Experiment gives BPO4 (P3121) a volume of 9.48 Å³/atom (diffraction). Within DFT-r2SCAN, α-quartz-type BPO4 is found to have an atomic volume of 10 Å^3/atom.

orthorhombic ordered Cd0.5Zn0.5S (#26) was studied in r²SCAN+rVV10, where its atomic volume equals 22 Å^3/atom.

TaNbC2 (P63/mmc) was studied in DFT-PBEsol, where its atomic volume equals 11 Å^3/atom.

orthorhombic LiTi13Al26 (#47) was studied in DFT-r2SCAN, where its atomic volume equals 16 Å^3/atom.

tetragonal Pd5AgAu3In (#129) was studied in DFT-r2SCAN, where its atomic volume equals 16 Å^3/atom.

rhombohedral MgSb2Te2 (#166) was studied in r²SCAN+rVV10, where its atomic volume equals 29 Å^3/atom.

triclinic MoTe7S4O27F (#1) was studied in r²SCAN+rVV10, where its atomic volume equals 14 Å^3/atom.

Within DFT-r2SCAN, orthorhombic ZnZr6N4 (#63) is found to have an atomic volume of 14 Å^3/atom.

Experiment gives HoPt3 (Pm-3m) a volume of 16.78 Å³/atom (diffraction). cubic HoPt3 (#221) was studied in DFT-r2SCAN, where its atomic volume equals 17 Å^3/atom.

hexagonal Ti2ON (#189) was studied in DFT-r2SCAN, where its atomic volume equals 10 Å^3/atom.

Cs2Na2HfO4 (Ibam) was studied in r²SCAN+rVV10, where its atomic volume equals 20 Å^3/atom.

Within DFT-r2SCAN, Zr11N12 (R-3m) is found to have an atomic volume of 12 Å^3/atom.

KBaSrYTi4O12 (Imm2) was studied in DFT-HSE06, where its atomic volume equals 13 Å^3/atom.

rhombohedral LiCeZn7Co15S32 (#160) was studied in DFT-r2SCAN, where its atomic volume equals 16 Å^3/atom.

Within DFT-r2SCAN, LuAuO2 (R-3m) is found to have an atomic volume of 16 Å^3/atom.

Within DFT (LDA), tetragonal HfPt5Sn (#123) is found to have an atomic volume of 17 Å^3/atom.